Computed values

## Bi8Te9 (R-3m), +1.5% uniaxial strain along [11-20]
PET-MAD-S 1.6+D3(BJ) (machine-learned potential) results
energy relative to the unstrained structure: 0.820 meV/atom
σ (uniaxial, tension positive): 0.489 GPa

## PtNi (R-3m)
DFT (LDA) results
net magnetization: 0.46 μB per atom
measured: Ni0.5Pt0.5 (alloy, Fm-3m): saturation moment per atom = 0.22 μB (average moment per atom)

## Li2TiMoO4 (P-6m2)
SevenNet-l3i5 (machine-learned potential) results
volume: 9.5 Å³/atom

## Ni2TlSb (Cmc2_1)
DFT (PBE) results
calculated band gap on the k-point mesh, which may exceed the true gap (0 if below 0.1 eV): 0.00 eV

## Mo3SnSe8, sheet
vdW-DF-C09 results
density of electronic states g(E) within roughly 0.2 eV on either side of the Fermi level: 0.336 states/eV per atom

## ordered GeS0.5Se0.5 (P1)
DFT (PBEsol) results
harmonic average of the effective mass of holes over crystal directions: 1.092 m0

## Ge11Si (Cm), -1% biaxial strain in the (010) plane
GFN1-xTB (tight binding) results
volume: 23.9 Å³/atom

## Ga4PAsSb2 (P1), +0.75% uniaxial strain along [100]
DFT (PBE) results
longest center-to-vertex distance in the Ga coordination polyhedron: 2.708 Å
mean transverse strain ε_trans: -0.165 %

## GeSi2C2 (R3m), at 1.5 GPa
DFT (LDA) results
density of electronic states g(E) within roughly 0.2 eV on either side of the Fermi level: 0.195 states/eV per atom

## ferruccite (NaBF4) (Cmcm), +3.6% shear strain between [010] and [001]
DFT (PBEsol) results
frequency of the lowest Γ-point optical mode (negative values denote imaginary frequencies): 41.03 cm⁻¹
mean high-frequency relative permittivity: 1.781
long-wavelength index of refraction (isotropic average): 1.335
measured: unstrained NaBF4 (Cmcm): refractive index = 1.301 (at 589 nm, least principal value)

## LaPt5 (P6/mmm), +5.4% shear strain between [1-100] and [11-20]
DFT (r2SCAN) results
remark: doubtful
density of electronic states g(E) within roughly 0.2 eV on either side of the Fermi level: 0.688 states/eV per atom

## AgCuIn2 (P3m1)
MACE-MPA-0 (machine-learned potential) results
remark: without LO-TO splitting
highest phonon wavenumber at q = 0 (without LO–TO splitting): 174 cm⁻¹

## Hf2CoNi3Si4 (C222)
SevenNet-0 (machine-learned potential) results
volume: 13.6 Å³/atom

## Cr2OSI2 (Pmm2)
LDA+U results
net magnetization: 1.00 μB per atom

## SrPd2As2 (I4/mmm)
DFT (r2SCAN) results
cell parameter a: 4.395 Å
c: 10.32 Å
density: 7.502 g/cm^3
mean distance to the closest neighbouring atom: 2.716 Å
shortest As nearest-neighbour distance: 2.554 Å
longest center-to-vertex distance in the As coordination polyhedron: 2.555 Å
measured: a = 4.383, c = 10.179 Å

## Si4C3Ge (R3m)
DFT (r2SCAN) results
density of electronic states g(E) within roughly 0.2 eV on either side of the Fermi level: 0.199 states/eV per atom

## B2 AuZn (Pm-3m), +4.5% shear strain between [001] and [110]
DFT (LDA) results
density of electronic states g(E) within roughly 0.2 eV on either side of the Fermi level: 0.230 states/eV per atom
mean magnitude of the group velocity on the Fermi surface: 15.15 10⁵ m/s
energy relative to the unstrained structure: 6.301 meV/atom
shear stress component: 2.827 GPa

## Pb2HfSnO6 (I4/m)
SevenNet-l3i5 (machine-learned potential) results
formation energy: -1.99 eV atom⁻¹

## RbCdF3 (Pm-3m), -2.25% biaxial strain in the (110) plane, other dimensions held
RPBE results
calculated lowest direct band-gap energy E_dir: 4.548 eV

## CdIn2GeO6 (P-6m2), at 16 GPa
MACE-MPA-0 (machine-learned potential) results
volume: 12.2 Å³/atom

## hcp Pt (P63/mmc)
DFT (PBEsol) results
density: 21.42 g/cm^3
mean distance to the closest neighbouring atom: 2.725 Å
cell parameter a: 2.725 Å
c: 4.704 Å
⟨d⟩ from the Pt site to its 12 NNs: 2.777 Å
measured: Pt (fcc, Fm-3m): density = 21.4 g/cm³ (293 K)

## LiAg3V4O12 (Cm)
PBE+U results
volume: 12.7 Å³/atom

## ordered ZnS0.2Se0.8 (R3m)
WC results
effective mass of electrons: 0.11 m0

## Zn2SeTe (P3m1)
GW (G₀W₀@LDA) results
calculated lowest direct band-gap energy E_dir: 1.303 eV
measured: ZnSe0.5Te0.5 (alloy, F-43m): band gap = 2.12 eV

## BiSb (R3m), +4.5% biaxial strain in the (11-20) plane
DFT (PBEsol) results
energy relative to the unstrained structure: 27.73 meV/atom
direction-averaged in-plane stress σip (positive for tension): 2.839 GPa

## fluorite-type ScH2 (Fm-3m)
DFT (PBE) results
remark: doubtful: it includes the strain energy of another functional's geometry
formation energy: -0.70 eV atom⁻¹
measured: formation enthalpy = -201 kJ/mol, or -0.693 eV per atom

## InB3N4 (R3m), at 3 GPa
DFT (PBE) results
density of electronic states g(E) within roughly 0.2 eV on either side of the Fermi level: 0.133 states/eV per atom

## Hg2BiCl (R3m)
PW91 results
remark: doubtful: it includes the strain energy of another functional's geometry
formation energy: -0.15 eV atom⁻¹

## In2GaAlS6 (R3)
MACE-MPA-0 (machine-learned potential) results
frequency of the lowest Γ-point optical mode (negative values denote imaginary frequencies): 56.24 cm⁻¹

## Ti2Ta3NbN6 (P-6m2), on the lattice of Hf2Ta3NbN6
DFT (r2SCAN) results
density of electronic states g(E) within roughly 0.4 eV on either side of the Fermi level: 0.362 states/eV per atom

## tetragonal CaTiO3
PET-OMAD-S (machine-learned potential) results
volume: 11.0 Å³/atom
measured: volume = 11.76 Å³/atom (298 K, diffraction)

## MoRu3 (P63/mmc), +3% biaxial strain in the (0001) plane
r2SCAN+D3(BJ) results
volume: 14.4 Å³/atom